Task: estimate the r²SCAN result for C15 NbCr2 in Fd-3m.
Answer: elastic shear modulus 63 GPa and E-modulus 175 GPa
In the lab, NbCr2 (Fd-3m) shows a shear modulus of 79.6 GPa (experiment quoted from Chu et al. 1995) and a Young's modulus of 220 GPa (Laves, 298 K, approximate value).

Q: What does r2SCAN+rVV10 give for NaBaAg2Te4 in P4mm?
A: The elastic shear modulus is 15 GPa and the E-modulus is 39 GPa.

Q: What does r²SCAN give for TaIr5P in P4/mmm?
A: The elastic shear modulus is 169 GPa and the E-modulus is 431 GPa.

Task: estimate the r²SCAN result for CeOs2Si2 in I4/mmm (without spin polarization).
Answer: elastic shear modulus 91 GPa and E-modulus 232 GPa